First-principles data

Calculations on Nb₂CN (space group No. 156) with r2SCAN (remark: without LO-TO splitting) yield a highest-frequency Γ mode without LO–TO splitting of 644 cm⁻¹.
With PBEsol, we obtain for YZn₂AlSi (space group No. 44) (remark: without LO-TO splitting) a highest-frequency Γ mode without LO–TO splitting of 386 cm⁻¹.
Calculations on ZrGeO₄ (space group No. 65) with PBEsol (remark: without LO-TO splitting) yield a highest-frequency Γ mode without LO–TO splitting of 781 cm⁻¹. When ZrGeO4 (I41/a) is measured, the highest zone-centre phonon is 802 cm⁻¹ (powder, Raman spectroscopy).
Calculations on Pt₆AuAs (space group No. 225) (constrained to the Pt₆AuSb lattice) with PET-OMat-S (machine-learned potential) (remark: without LO-TO splitting) yield a highest-frequency Γ mode without LO–TO splitting of 170 cm⁻¹.
With PET-MAD-S 1.6 (machine-learned potential), we obtain for MgZrZn (space group No. 129) (remark: doubtful: it relaxed to a cell whose proportions differ from the given one's by over 8%; without LO-TO splitting) a highest-frequency Γ mode without LO–TO splitting of 253 cm⁻¹.
With r2SCAN, we obtain for ordered Mg₀.₂₅Zn₀.₂₅Cd₀.₅Te (space group No. 8) (under biaxial strain of -1.5% in the (010) plane) (remark: without LO-TO splitting) a highest-frequency Γ mode without LO–TO splitting of 264 cm⁻¹.
With HSE06, we obtain for AgTi₄ (space group No. 139) (under +3% shear between [100] and [001]) (remark: without LO-TO splitting) a highest-frequency Γ mode without LO–TO splitting of 273 cm⁻¹.
Calculations on BaCu2GeSe4 (space group I222) with PBEsol (remark: without LO-TO splitting) yield a highest-frequency Γ mode without LO–TO splitting of 279 cm⁻¹.
With PBEsol, we obtain for Ca₃Ag₂Cu (space group No. 65) (remark: without LO-TO splitting) a highest-frequency Γ mode without LO–TO splitting of 185 cm⁻¹.
With r2SCAN, we obtain for ordered CaCuP₀.₅As₀.₅ (space group No. 187) (ε_[11̄00] = -0.8%, uniaxial) (remark: without LO-TO splitting) a highest-frequency Γ mode without LO–TO splitting of 278 cm⁻¹.
Calculations on Sn₂Cd₂ZnTe₅ (space group No. 160) with HSE06 (remark: without LO-TO splitting) yield a highest-frequency Γ mode without LO–TO splitting of 162 cm⁻¹.
Calculations on TiNbC2 (space group P-6m2) with PBEsol (remark: without LO-TO splitting) yield a highest-frequency Γ mode without LO–TO splitting of 666 cm⁻¹.